Calculated properties

At the GGA-PBEsol level, hexagonal ZnTe (space group P6_3mc) (at 2 GPa) (remark: without LO-TO splitting) shows a top zone-centre optical mode of 198 cm^-1. In the lab, ZnTe (F-43m) at ambient pressure shows a highest zone-centre phonon of 176.8 cm⁻¹ (inelastic neutron scattering at room temperature).

At the SevenNet-0+D3(BJ) (machine-learned potential) level, spinel CdAl2S4 (remark: without LO-TO splitting) shows a top zone-centre optical mode of 418 cm^-1. Experimentally, CdAl2S4 (I-4) has a highest zone-centre phonon of 449 cm⁻¹ (single crystal, Raman scattering).

According to GGA-PBE, ε-FeSi (-3% uniaxial strain along [001]) (remark: without LO-TO splitting) has a top zone-centre optical mode of 484 cm^-1. In the lab, unstrained FeSi (cubic, P213) shows a highest zone-centre phonon of 466 cm⁻¹ (single crystal, 20 K, infrared reflectivity with Kramers-Kronig analysis).

According to MACE-MPA-0 (machine-learned potential), LiCo2Sn (space group Fm-3m) (remark: without LO-TO splitting) has a top zone-centre optical mode of 353 cm^-1.

According to PET-OMAD-S (machine-learned potential), SrAlSnH (space group P3m1) (remark: without LO-TO splitting) has a top zone-centre optical mode of 1257 cm^-1.

According to MACE-MPA-0 (machine-learned potential), VTaCSi (space group R3m) (remark: without LO-TO splitting) has a top zone-centre optical mode of 527 cm^-1.

At the PET-OMat-S (machine-learned potential) level, CuPt-ordered GaAlAs2 (-1.5% uniaxial strain along [1-100]) (remark: without LO-TO splitting) shows a top zone-centre optical mode of 351 cm^-1.

According to GGA-PBE, SrMg2N2 (space group P-3m1) (-3.6% biaxial strain in the (0001) plane, other dimensions held) (remark: without LO-TO splitting) has a top zone-centre optical mode of 506 cm^-1.

At the GGA-PBEsol level, SnGeSi2O8 (space group Immm) (at 3 GPa) (remark: without LO-TO splitting) shows a top zone-centre optical mode of 894 cm^-1.

According to PET-OMat-S (machine-learned potential), LiAgFeTe2 (space group C2/m) (remark: not the ground state; without LO-TO splitting) has a top zone-centre optical mode of 351 cm^-1.

According to PET-MAD-S 1.6 (machine-learned potential), FeSi-type RuSi (space group P213) (remark: without LO-TO splitting) has a top zone-centre optical mode of 404 cm^-1.

According to GGA-PBEsol, alpha-GeTe (space group R3m) (-1.6% biaxial strain in the (0001) plane) (remark: without LO-TO splitting) has a top zone-centre optical mode of 132 cm^-1. In experiments on unstrained GeTe (rhombohedral, R3m), the highest zone-centre phonon is 122 cm⁻¹ (A1 mode, Raman).